Computed values

When C2BrNO (P-1, no. 2) is calculated with SevenNet-l3i5+D3(BJ) (machine-learned potential), the volume is 20.2 Å³/atom.
When AgInSiSe4 (I-4, no. 82) is calculated with WC, the volume is 24.8 Å³/atom.
When Sn2Si3C4Ge (R3m) (at 4.5 GPa) is calculated with r²SCAN, the volume is 14.1 Å³/atom.
When MgYAuGa (F-43m, no. 216) is calculated with LDA, the volume is 19.2 Å³/atom.
When AuPd3In2 (Amm2, no. 38) is calculated with r²SCAN, the volume is 17.0 Å³/atom.
When infinite-layer SrCuO2 is calculated with PET-OMAD-S (machine-learned potential), the volume is 12.9 Å³/atom.
We ran SG4 on Ti2VSi2Ge (Cmmm, no. 65) and found that its volume is 14.0 Å³/atom.
When Al4BNP4 (R3m) is calculated with GGA-PBEsol, the volume is 16.4 Å³/atom.
We ran MACE-MPA-0 (machine-learned potential) on Zr4AlC2Sb (P-6m2) and found that its volume is 17.5 Å³/atom.
We ran GGA-PBEsol on Mg2AgAlS4 (I-42m, no. 121) and found that its volume is 21.6 Å³/atom.
When Cl3F (Cmc21) (at 2 GPa) is calculated with rVV10, the volume is 20.7 Å³/atom.
We ran PET-OMAD-S (machine-learned potential) on RbHS (R3m, no. 160) and found that its volume is 25.7 Å³/atom.
Experimentally, unstrained ZrNi2Si2 (I4/mmm) has a volume of 13.61 Å³/atom (diffraction). We ran TM on ZrNi2Si2 (I4/mmm, no. 139) (+2.4% biaxial strain in the (001) plane) and found that its volume is 13.7 Å³/atom.
When Ta9SnPb2 (C2/m, no. 12) is calculated with GGA-PBEsol, the volume is 18.5 Å³/atom.
When La4Hg3Ga (R-3m) is calculated with HSE, the volume is 29.3 Å³/atom.
We ran GFN1-xTB (tight binding) on InGa2AlP4 (P-4m2, no. 115) and found that its volume is 22.9 Å³/atom.
When Ba2TlTaO6 (Fm-3m, no. 225) is calculated with PET-OMat-S (machine-learned potential), the volume is 15.5 Å³/atom.
When Na2PbGeSe4 (Cm) is calculated with HSE, the volume is 25.7 Å³/atom.
We ran TPSS on Pd2Cu (P63/mmc, no. 194) and found that its volume is 13.9 Å³/atom.
We ran r²SCAN on Hf3ScP4 (P3m1, no. 156) and found that its volume is 18.2 Å³/atom.
We ran GGA-PBEsol on LaPtSb (P63mc, no. 186) and found that its volume is 24.5 Å³/atom.
We ran GFN1-xTB (tight binding) on ordered ZrSe0.75S1.25 (Cm, no. 8) (remark: doubtful: it relaxed to a cell whose proportions differ from the given one's by over 8%) and found that its volume is 22.8 Å³/atom.
We ran GGA-PBEsol on Hf2Mn3Ir (R-3m, no. 166) (remark: not the ground state) and found that its volume is 14.3 Å³/atom.
When Sn2SSe2Te (P3m1, no. 156) is calculated with r²SCAN+rVV10, the volume is 27.0 Å³/atom.
We ran GGA-PBEsol on Zn2Sn2P3Sb (C2, no. 5) and found that its volume is 24.2 Å³/atom.
When BaCuSeF (P4/nmm, no. 129) is calculated with GGA-PBEsol, the volume is 19.7 Å³/atom.
As measured, unstrained La2O3 (Ia-3) has a volume of 18.62 Å³/atom (diffraction). When A-type La2O3 (+0.75% uniaxial strain along [1-100]) is calculated with mBEEF, the volume is 16.4 Å³/atom.
We ran GGA-PBEsol on InGa2AlAs4 (Amm2, no. 38) (-3% uniaxial strain along [100]) and found that its volume is 23.6 Å³/atom.
We ran LDA on hexagonal Sb2Te (-0.8% uniaxial strain along [1-100]) and found that its volume is 30.2 Å³/atom.
We ran MACE-MPA-0 (machine-learned potential) on Au3Ag4 (Immm, no. 71) (+3.6% uniaxial strain along [010]) and found that its volume is 18.1 Å³/atom.
Measurements on unstrained Ag3PS4 (Pmn21) find a volume of 21.32 Å³/atom (diffraction). When Ag3PS4 (Pmn21, no. 31) (+0.5% biaxial strain in the (100) plane) is calculated with PET-MAD-S 1.6 (machine-learned potential), the volume is 21.4 Å³/atom.
When Al3PAsSb (P3m1, no. 156) is calculated with GGA-PBEsol, the volume is 24.1 Å³/atom.